Formula	Symmetry	Case	Functional	Remark	Result	expt.
Cu2Ba3Cs2Sb2S10	#12	phosphorus at the sulfur position, site 8j at 0.06 0.14 0.74	r2SCAN+rVV10 with HSE06 band edges	-	(+1/0) defect level above the top of the valence band 0.48 eV; (+1/0) defect level below the bottom of the conduction band 1.93 eV; (0/-1) defect level above the top of the valence band 1.40 eV; (0/-1) defect level below the bottom of the conduction band 1.01 eV; (-1/-2) defect level above the top of the valence band 1.56 eV; (-1/-2) defect level below the bottom of the conduction band 0.85 eV	-
Se2S	#5	excess electron self-trapped as a small polaron	r2SCAN+rVV10	-	E_ST 0.06 eV; trap level below the conduction band edge 0.71 eV; distortion energy E_dist 0.65 eV	-
Mn3Pd5	Cmmm	(110) surface, ending in half a plane of MnPd over Pd	r2SCAN meta-GGA	-	local magnetic moment of the topmost Mn atoms 4.26 μB	-
Sc6GeS4(001) surface	#63	a half layer of Sc termination above S and Sc	r2SCAN meta-GGA	-	work function φ 3.48 eV	-
4H-SiC	-	chlorine–carbon defect pair (Cl_C–C_i)	r2SCAN meta-GGA	Cl_C–C_i(-1) has rearranged away from the named sites	binding energy of the complex (energy cost of separating the pair) for Cl_C^0 + C_i^-1 -> (Cl_C-C_i)^-1 3.35 eV	-
Y2CuFeO6	P21/c	(10-1) surface, ending in 2 O over O	r2SCAN+U	-	local magnetic moment of the topmost Cu atoms 0.18 μB; local magnetic moment of the topmost Fe atoms 3.66 μB	-
Ca3Al2O6	I4/mmm	interstitial O, in the growth that favours it most	r2SCAN with HSE06 band edges	further charges may be stable	defect formation energy of the -1 charge state for E_F at the valence band edge 1.78 eV; defect formation energy of the -2 charge state for E_F at the valence band edge 2.68 eV	-
m-HfO2	-	carbon–fluorine defect pair (C_O–F_i)	PBE0	C_O–F_i(+3) can rearrange into a lower defect; C_O–F_i can rearrange into a lower defect	metastable (+3/+2) defect level above the top of the valence band 3.26 eV	-
wurtzite AlN	P63mc	C on N's site next to Mg on Al's site	HSE06 hybrid DFT	-	binding energy of the complex (energy cost of separating the pair) for Fermi level in the middle of the gap -0.69 eV; binding energy of the complex (energy cost of separating the pair) for Fermi level at the conduction band minimum -0.96 eV; binding energy of the complex (energy cost of separating the pair) for neutral defects 1.03 eV	-
calcium-ferrite-type Ga2CaO4(101) surface	-	O (out of GaO) termination above O, Ga (out of GaO) and Ca, from the bulk band edges	r2SCAN meta-GGA	-	IP 7.65 eV	-
AgKSe	#129	-	r2SCAN+rVV10	-	mean atomic volume 25.4 Å^3/atom	volume = 25.84 Å³/atom (diffraction)
SnNi2Tm2(100) surface	#127	Tm termination above Ni	r2SCAN meta-GGA	-	isotropic part of the surface stress tensor (positive for tension) 1.2 N/m	-